Simulation summary

LiMnSi2O6 in P21/c by r2SCAN+U -> magnetic moment 0.0 Bohr magnetons per atom
BeGa2O4 in Fd-3m by DFT-PBE -> average volume per atom 9 Å3/atom
BiCaO₂I in Amm2, orthorhombic by r2SCAN+rVV10 -> magnetic moment 0.0 Bohr magnetons per atom
VCoB8 in P2/m by DFT-r2SCAN -> largest local moment 0.46 Bohr magnetons, volume magnetization μ0M 0.06 T, Fermi-level spin polarization magnitude 27 %, ferromagnetic stabilization energy relative to the lowest competing magnetic order 11 meV per magnetic atom
AuCsO₂ in Cmcm, orthorhombic by DFT-HSE06 -> calculated band-gap energy 3.3 eV
CuB₉N₉I in P3, trigonal by r2SCAN+rVV10 -> calculated band-gap energy 2.0 eV
Gd₂CH₂ in P3̄m1, trigonal by DFT-r2SCAN -> shear modulus 61 GPa, Young's modulus 151 GPa
TaLi₃S₄ in P4₂/nmc, tetragonal by TASK -> calculated difference between the minimum direct gap and the fundamental gap with the TASK functional 0.00 eV
Mg2FeRh3S8 in R3m by DFT-r2SCAN -> crystal density 4.33 g/cm^3, cohesive energy of the solid 4.28 eV atom⁻¹
lanthanum zirconate in Fd3̄m, cubic by Slack's formula on r2SCAN's elastic constants -> phonon thermal conductivity at T = 300 K (Slack model) 9.2 W m-1 K-1; vs observed: thermal conductivity = 1.55 W/(m K) (pyrochlore, approximate, at elevated temperature up to about 800 C)
Fe₃NaO₂N₂ in P2₁, monoclinic by DFT-r2SCAN -> magnetic moment 0.0 Bohr magnetons per atom
Cu₂SiS₃ in Imm2, orthorhombic by DFT-HSE06 -> calculated min. direct gap 1.18 eV; vs observed: Cu2SiS3 (Cc): band gap = 2.56 eV (powder)